tetragonal ordered HgSe<sub>0.8</sub>Te<sub>0.2</sub> (I-4m2, tetragonal)
functional: PET-MAD-S 1.6 (machine-learned potential)
arithmetic mean of the Voigt and Reuss shear moduli: 12.51 GPa
Hill Young's modulus E<sub>H</sub>: 34.29 GPa
C11: 67.47 GPa
C12: 26.16 GPa
C13: 39.80 GPa
C33: 51.26 GPa

CdI2-type nickel dioxide, (0001) in-plane biaxial strain of -0.5%
functional: PBE+D3(BJ)
remark: doubtful
mean high-frequency relative permittivity: 12.78

orthorhombic Cu<sub>3</sub>AsP<sub>2</sub>Cl<sub>2</sub> (Fmm2, orthorhombic)
functional: PBE+U
theoretical bandgap energy: 0.00 eV

Ti3NbCo12 (Cmmm), -1.5% biaxial strain in the (010) plane
functional: DFT (PBEsol)
average DOS within approximately ±0.4 eV of the Fermi level: 1.228 states/eV per atom
strain-induced change in total energy: 8.338 meV atom⁻¹
average of the two in-plane principal stresses (tension taken as positive): -7.868 GPa

rhombohedral PbCdSeTe (R3m, rhombohedral), at p = 8 GPa
functional: RPBE
remark: without LO-TO splitting
highest-frequency Γ mode without LO–TO splitting: 147 cm⁻¹

orthorhombic ordered AlP<sub>0.25</sub>As<sub>0.75</sub> (Pmm2, orthorhombic)
functional: r2SCAN meta-GGA
volume per atom: 22.2 Å³/atom

W2F5 (P4/mmm)
functional: r2SCAN meta-GGA
theoretical bandgap energy: 0.00 eV

trigonal potassium sodium chloride (K<sub>2</sub>NaCl<sub>3</sub>) (P-3m1, trigonal), ordered P3m1 structure with 17% unlike-atom pairs
functional: DFT (PBE)
formation energy: -1.92 eV/atom

MoP (P-6m2), -1% biaxial strain in the (10-10) plane
functional: DFT (PBE)
volume per atom: 14.4 Å³/atom
experiment: unstrained MoP (P-6m2): volume = 14.35 Å³/atom (diffraction)

cubic ruthenium monosilicide (RuSi) (P2<sub>1</sub>3, cubic), lattice fixed to that of CoSi
functional: WC
theoretical direct gap E<sub>g</sub>,dir: 0.272 eV

defect chalcopyrite cadmium indium selenide
functional: DFT (PBEsol)
volume per atom: 28.2 Å³/atom

trigonal Sn<sub>2</sub>GeSeTe<sub>2</sub> (P-3m1, trigonal)
functional: TPSS
remark: doubtful: the gap is so narrow that the bands may be crossed or inverted
theoretical bandgap energy: 0.05 eV

trigonal hafnium silicate (HfSiO<sub>4</sub>) (P321, trigonal)
functional: DFT-LDA
directionally averaged hole effective mass (harmonic mean): 1.415 m₀

monoclinic hafnium titanium vanadium selenide (HfTi<sub>2</sub>VSe<sub>8</sub>) (P2, monoclinic)
functional: DFT (PBE)
average DOS within approximately ±0.4 eV of the Fermi level: 0.417 states/eV per atom
spin polarization ratio near the Fermi energy: 59.69 %
maximum atom-resolved spin moment: 1.174 μ_B

tetragonal barium strontium lead oxide (Ba<sub>2</sub>SrPbO) (P4/mmm, tetragonal), +3.6% biaxial strain parallel to (001), zero out-of-plane strain
functional: DFT (PBEsol)
remark: doubtful
strain-induced change in total energy: 20.07 meV atom⁻¹

Li6SbPTe8 (Amm2)
functional: r2SCAN meta-GGA
crystallographic density D<sub>x</sub>: 4.275 g/cc
average nearest-neighbour interatomic distance: 2.701 Å
unit cell dimension a: 11.28 Å
length of lattice vector b: 12.09 Å
c-axis lattice parameter: 6.925 Å
mean radius of the first coordination shell around the lithium site: 3.713 Å

Suzuki-type Na<sub>6</sub>CdCl<sub>8</sub>
functional: DFT (PBEsol)
unit cell dimension a: 11.20 Å
crystallographic density D<sub>x</sub>: 2.523 g/cc
average nearest-neighbour interatomic distance: 2.720 Å

epsilon-iron monosilicide
functional: DFT (PBEsol)
crystallographic density D<sub>x</sub>: 6.515 g/cc
average nearest-neighbour interatomic distance: 2.261 Å
unit cell dimension a: 4.407 Å
average distance from the Fe site to its 13 nearest neighbors: 2.521 Å
experiment: density = 6.16 g/cm³ (X-ray), a = 4.486 Å (B20 cubic chiral, single crystal, 300 K, single-crystal X-ray diffraction)

ordered WSe<sub>0.5</sub>Te<sub>1.5</sub>, 2D sheet, in-plane ε<sub>xx</sub> = ε<sub>yy</sub> = -0.75%
functional: DFT (PBEsol)
average nearest-neighbour interatomic distance: 2.667 Å
vertical height h between the lowest and highest atoms: 4.183 Å
shortest Te–neighbor distance in the first coordination shell: 2.689 Å
longest Te–X distance (X = first-shell neighbor): 2.779 Å

orthorhombic Zn<sub>3</sub>PSb (Pmm2, orthorhombic)
functional: DFT-LDA
volume per atom: 20.1 Å³/atom

GaAl3O6 (R-3), +2% biaxial strain in the (0001) plane
functional: DFT (PBEsol)
unit cell dimension a: 4.945 Å
c-axis lattice parameter: 13.77 Å
crystallographic density D<sub>x</sub>: 4.215 g/cc
average nearest-neighbour interatomic distance: 1.888 Å
shortest Al–neighbor distance in the first coordination shell: 1.865 Å
longest Al–X distance (X = first-shell neighbor): 2.027 Å

trigonal ZrSi<sub>4</sub>C<sub>5</sub> (P3m1, trigonal)
functional: DFT (PBE)
directionally averaged hole effective mass (harmonic mean): 0.525 m₀

SnGe2Se3 (P-3m1), +1% biaxial strain in the (0001) plane
functional: PET-MAD-S 1.6 (machine-learned potential)
volume per atom: 24.3 Å³/atom

orthorhombic indium monosulfide (Pnnm, orthorhombic)
functional: DFT (PBEsol)
volume per atom: 23.1 Å³/atom
experiment: volume = 23.29 Å³/atom (diffraction)

trigonal magnesium germanium nitride (MgGeN<sub>2</sub>) (P3m1, trigonal)
functional: PBE+D3(BJ)
m<sub>e</sub>*: 0.13 m₀

orthorhombic ruthenium palladium germanide (RuPdGe<sub>2</sub>) (Pmn2<sub>1</sub>, orthorhombic), +1.5% biaxial strain parallel to (100), zero out-of-plane strain
functional: DFT (PBE)
theoretical bandgap energy: 0.00 eV

monoclinic Ge<sub>2</sub>SiN<sub>4</sub> (Pm, monoclinic), +3% biaxial strain parallel to (001), zero out-of-plane strain
functional: SevenNet-l3i5+D3(BJ) (machine-learned potential)
strain-induced change in total energy: 27.81 meV atom⁻¹
average of the two in-plane principal stresses (tension taken as positive): 11.94 GPa

rhombohedral bismuth aluminum iron oxide (Bi<sub>2</sub>AlFeO<sub>6</sub>) (R3, rhombohedral), under uniaxial strain of +1.5% in the [0001] direction
functional: HSEsol
remark: not the ground state
maximum atom-resolved spin moment: 4.183 μ_B

VNi3Te8, sheet, +1.5% biaxial strain in its plane
functional: DFT-LDA
net magnetization: 0.11 μB per atom

WReS3Te (P3m1)
functional: LAK
average DOS within approximately ±0.2 eV of the Fermi level: 0.237 states/eV per atom
spin polarization ratio near the Fermi energy: 75.00 %
maximum atom-resolved spin moment: 1.019 μ_B

rhombohedral hafnium tantalum niobium nitride (HfTa<sub>2</sub>Nb<sub>2</sub>N<sub>5</sub>) (R-3m, rhombohedral)
functional: vdW-DF-cx
volume per atom: 10.8 Å³/atom

monoclinic ordered WS<sub>1.5</sub>Se<sub>0.5</sub> (Cm, monoclinic)
functional: HSE06 hybrid DFT
remark: doubtful: it includes the strain energy of another functional's geometry
total energy with respect to the Pmn21-ordered phase: 6.026 meV atom⁻¹